When ordered Sc3Cu2Al0.5In0.5 (I4/mmm, tetragonal) is calculated with r2SCAN+SOC, the calculated band gap is 0.00 eV.
When Cu3Au-type TiPt3 is calculated with PET-MAD-S 1.6 (machine-learned potential), the lowest optical phonon at the zone centre (negative if imaginary) is 103.5 cm⁻¹.
We ran HSE06 on Sc2Co3Al (R-3m) (remark: doubtful: it relaxed to a cell whose proportions differ from the given one's by over 8%) and found that its density of states within about 0.2 eV of the Fermi level is 0.415 states/eV per atom.
When KSbS2 (P-3m1, trigonal) is calculated with PET-OMAD-S+D3(BJ) (machine-learned potential), the elastic constant C44 is 28.56 GPa, the Poisson's ratio (Hill average) is 0.278, the longitudinal speed of sound in a polycrystal is 4.473 km/s, the transverse speed of sound in a polycrystal is 2.479 km/s and the elastic Debye temperature is 283.2 K.
When L10 NiMn (P4/mmm, tetragonal) is calculated with WC, the net moment is 0.00 μB/atom.
We ran GGA-PBEsol on B2PAs (P-4m2) (at 12 GPa) (remark: doubtful) and found that its static permittivity is 9.8.
When AuCuBa4 (P2/m, monoclinic) is calculated with HSE06, the volume is 42.2 Å³/atom.
We ran PET-OMAD-S (machine-learned potential) on α-NaFeO2-type HfSrN2 (remark: without LO-TO splitting) and found that its top optical phonon is 605 cm-1.
Measurements on unstrained SiO2 (P3221) find a volume of 12.56 Å³/atom (diffraction). We ran HSE06 on SiO2 (C2, monoclinic) ((010)-plane biaxial strain: -2.4%) and found that its volume is 14.8 Å³/atom.
When CuAuTi4 (P4/mmm, tetragonal) is calculated with PET-OMat-S (machine-learned potential) (remark: without LO-TO splitting), the top optical phonon is 295 cm-1.
When CoRuTa (P63/mmc, hexagonal) (uniaxially strained by +1.5% along [0001]) is calculated with r²SCAN, the density of states within about 0.2 eV of the Fermi level is 0.599 states/eV per atom, the energy relative to the unstrained cell is 3.664 meV/atom and the uniaxial stress, positive in tension is 5.673 GPa.
We ran r²SCAN on GaAl2Lu2N5 (R-3m, rhombohedral) (uniaxially strained by -2.4% along [1-100]) and found that its volume is 10.4 Å³/atom.
We ran HSE06 on TaNb4 (I4/m) and found that its volume is 17.9 Å³/atom.
We ran vdW-DF-cx on GaZr3N (Cmcm, orthorhombic) and found that its density of states within about 0.4 eV of the Fermi level is 0.610 states/eV per atom.
We ran HSE06 on YCuIn5 (P4/mmm) (remark: without LO-TO splitting) and found that its top optical phonon is 168 cm-1.
When Y2CF2 (P-3m1, trigonal) is calculated with r²SCAN, the lowest optical phonon at the zone centre (negative if imaginary) is 139.0 cm⁻¹, the mean lattice thermal conductivity at 300 K is 7.824 W/(m K), the lattice thermal conductivity across the c axis at 300 K is 8.976 W/(m K), the lattice thermal conductivity along the c axis at 300 K is 5.522 W/(m K) and the mean lattice thermal conductivity at 300 K with a single isotope of each element is 7.827 W/(m K).
When ordered K1.5Na0.5Te2O5 (Pm, monoclinic) is calculated with SG4, the hole mass (harmonic mean over directions) is 2.686 m_e.
We ran GGA-PBEsol on Mg3AuAg2 (P4/mmm) and found that its volume is 17.5 Å³/atom.
We ran r2SCAN+D3(BJ) on Zn3BeS4 (P-43m, cubic) (uniaxially strained by +1.6% along [001]) and found that its volume is 18.0 Å³/atom.
When ordered Hf0.5Zr0.5CrMo (Imm2, orthorhombic) is calculated with PET-OMat-S (machine-learned potential), the energy of formation is -0.09 eV/atom.
When ordered HgTe0.5Se0.5 (P-4m2, tetragonal) is calculated with GGA-PBEsol, the density is 7.980 g/cm³, the mean distance to the nearest neighbour is 2.711 Å, the mean distance from Te to its 4 nearest neighbours is 2.796 Å and the mean distance from Se to its 4 nearest neighbours is 2.683 Å.
When Ga2InSb3 (Cmc21, orthorhombic) is calculated with HSE06, the calculated smallest direct gap is 0.486 eV.
When CdCa2S3 (Immm, orthorhombic) is calculated with r2SCAN+D3(BJ)-ATM (remark: without LO-TO splitting), the top optical phonon is 431 cm-1.
We ran HSE06+D3(BJ) on ordered SbSe1.5S0.5 (Cm, monoclinic) and found that its hole mass (harmonic mean over directions) is 0.344 m_e, its shear modulus (Hill average) is 14.27 GPa, its Young's modulus (Hill average) is 37.37 GPa, its highest zone-centre vibration of the computed cell is 334.1 cm⁻¹, its energy of mixing from SbSe2 and SbS2 in the C2/m structure is -6.809 meV/atom and its Poisson's ratio (Hill average) is 0.310.